First-principles data

Task: estimate the DFT-LDA result for Mg replacing Si (Mg_Si) (site 3 of 5) in ordered Ge₀.₃₇₅Si₀.₆₂₅ [Cm, #8] (1 out of 20).
Answer: calculated gap between the highest occupied and lowest unoccupied levels 0.000 eV

Experiment gives InP (F-43m) a band gap of 1.42 eV (Varshni fit to 0 K).
Task: estimate the SCAN result for ZB InP.
Answer: calculated bandgap 0.76 eV

Task: estimate the PET-OMat-S (machine-learned potential) result for the ordered Zr₀.₅Ti₀.₅Si(0 1 0) surface [Pmc2₁, #26] (slab thickness = 15.4 Å).
Answer: surface energy γ 2.14 J m⁻²

Task: estimate the DFT (PBE) result for delta-WN [P-6m2].
Answer: density of states within about 0.2 eV of the Fermi energy 0.519 states/eV per atom and average Fermi velocity 6.978 10⁵ m/s

Q: What does DFT (PBE) give for B2 NiAl [Pm-3m]?
A: The density of states within about 0.2 eV of the Fermi energy is 0.427 states/eV per atom and the average Fermi velocity is 7.209 10⁵ m/s.

As measured, CaSe (Fm-3m) has a formation enthalpy of -368.2 kJ/mol (B1, 298.15 K).
Task: estimate the DFT (PBE) result for rock-salt CaSe [Fm-3m].
Answer: E_f -2.03 eV per atom

Task: estimate the DFT (PBE) result for PbGe [F4̄3m, #216].
Answer: unit cell dimension a 6.449 angstrom

Q: What does r2SCAN meta-GGA give for the (110) surface of zinc-blende GaBi [F-43m] (11.2 Å film)?
A: The VBM depth below vacuum is 4.11 eV.

Q: What does SevenNet-0 (machine-learned potential) give for Zn5SeTe4 [R3m]?
A: The elastic modulus C44 is 14.43 GPa, the polycrystalline Poisson's ratio ν (Hill average) is 0.336, the speed of sound (longitudinal, polycrystalline) is 3.527 km/s, the polycrystalline transverse sound velocity is 1.753 km/s and the Θ_D (elastic) is 192.1 K.

Task: estimate the DFT (PBEsol) result for Zr replacing Hf (Zr_Hf) in HfMoN₂ [P6̄m2, #187] (1 out of 9).
Answer: density of states within about 0.4 eV of the Fermi energy 0.291 states/eV per atom

Q: What does vdW-DF2 give for the neutral H interstitial (Hᵢ) in Mn5Si3-type Nb₅Si₃ (supercell size: 32 atoms, chemical potential limit: Si-rich) (remark: doubtful: it includes the strain energy of another functional's geometry)?
A: The defect formation enthalpy ΔH_f is -0.53 eV.

Task: estimate the MACE-MPA-0 (machine-learned potential) result for the (11-20) surface of HfZrNbN3 [P3m1] (6.4 Å film).
Answer: surface energy γ 2.18 J m⁻²

Q: What does DFT-LDA give for a neutral Te vacancy (V_Te) (next to 3 Tl) in TlGaGe₂Te₂ [R3m, #160] (24-atom host supercell, chemical potentials taken from the elemental phases)?
A: The defect formation enthalpy ΔH_f is 1.02 eV.

Task: estimate the HSE06@PBE result for the PbZnSSe(101̄0) surface [P6₃mc, #186] (slab thickness = 6.8 Å).
Answer: electron affinity χ 3.19 eV

As measured, undoped AlF3 (R-3c) has a band gap of 11.0 eV (approximate value).
Q: What does DFT (PBEsol) give for a neutral F vacancy (V_F) in alpha-AlF₃ [R3̄c, #167] (supercell of 32 atoms)?
A: The calculated maximum bandgap in the neighbourhood of the Fermi energy is 4.965 eV and the calculated gap between the highest occupied and lowest unoccupied levels is 1.236 eV.

As measured, TiAu2 (I4/mmm) has a = 3.419 Å.
Task: estimate the DFT (PBEsol) result for TiAu₂ [I4/mmm, #139].
Answer: unit cell dimension a 3.412 angstrom and lattice constant c 8.458 angstrom

Q: What does PBE+D3(BJ) give for SnHgSeTe [R3m, #160]?
A: The average Fermi velocity is 2.597 10⁵ m/s.

Q: What does PBEsol+D3(BJ) give for the neutral F interstitial (Fᵢ) in wurtzite AlP [P6₃mc, #186] (supercell size: 36 atoms, chemical potential limit: Al-rich) (remark: doubtful: it includes the strain energy of another functional's geometry)?
A: The defect formation enthalpy ΔH_f is -2.11 eV.

Task: estimate the DFT (PBEsol) result for Pd replacing Ru (Pd_Ru) in RuNiAl₄ [R3̄m, #166] (1 out of 4).
Answer: unit cell dimension a 4.045 angstrom, lattice constant c 20.04 angstrom, mean dopant-site bond length (CN = 8) 2.557 angstrom and lattice volume change on a per-atom basis 0.398 %

Task: estimate the DFT-LDA result for the CaGe(0 0 1) surface [Cmcm, #63] (slab thickness = 11.8 Å).
Answer: mean nearest-neighbour distance 2.778 angstrom, slab thickness between the outermost nuclei 10.23 angstrom and minimum nearest-neighbour distance 2.481 angstrom

Q: What does DFT (PBE) give for ordered Sn₀.₂₅Ge₀.₇₅ [P3m1, #156]?
A: The density of states within about 0.2 eV of the Fermi energy is 0.080 states/eV per atom.

Q: What does PW91 give for a 2D sheet of 1T-TiTe₂ [P3̄m1, #164] (4-layer)?
A: The density of states within about 0.2 eV of the Fermi energy is 0.489 states/eV per atom.

In experiments on HfO2 (P21/c), the volume is 11.53 Å³/atom (diffraction).
Task: estimate the DFT (PBEsol) result for tetragonal HfO₂.
Answer: volume per atom 10.9 A^3/atom

As measured, MgO (rocksalt, Fm-3m) has an electron affinity of 0.85 eV (300 K).
Task: estimate the AM05 result for the MgO(1 0 0) surface [P4₂/mnm, #136] (slab thickness = 13.9 Å).
Answer: electron affinity χ 2.28 eV

Task: estimate the r2SCAN meta-GGA result for ordered Si₁.₅Ge₀.₅C [I4̄m2, #119].
Answer: density of states within about 0.2 eV of the Fermi energy 0.186 states/eV per atom

Q: What does PET-OMAD-S (machine-learned potential) give for Ti₂AuCu [P4mm, #99]?
A: The polycrystalline shear modulus in the Voigt-Reuss-Hill approximation is 66.68 GPa, the modulus of elasticity (Hill average) is 172.8 GPa, the elastic modulus C11 is 184.9 GPa, the elastic modulus C12 is 129.6 GPa, the elastic modulus C13 is 105.1 GPa and the elastic modulus C33 is 222.1 GPa.

Task: estimate the DFT (PBEsol) result for the (001) surface of HfTi2N3 [Immm] (18.3 Å film).
Answer: surface energy γ 2.98 J m⁻²

Task: estimate the optB86b-vdW result for a thin film exposing the (111) face of TiH₂ (~8 Å thick, outermost H replaced by F).
Answer: workfunction 4.27 eV

Q: What does DFT (PBE) give for neutral Ni on the Mn site (Ni_Mn) in MnFeNi [I4mm, #107] (54-atom host supercell, chemical potentials taken from the elemental phases)?
A: The defect formation enthalpy ΔH_f is -0.25 eV.

Q: What does DFT (PBEsol) give for NaTlGeF₆ [F4̄3m, #216]?
A: The volume per atom is 15.8 A^3/atom.

Q: What does DFT (PBE) give for AlCu [P63/mmc]?
A: The density of states within about 0.4 eV of the Fermi energy is 0.251 states/eV per atom.

Q: What does PBEsol+D3(BJ) give for the LuOF(0001) surface [R3̄m, #166] (slab thickness = 12.4 Å)?
A: The electron affinity χ is 1.85 eV.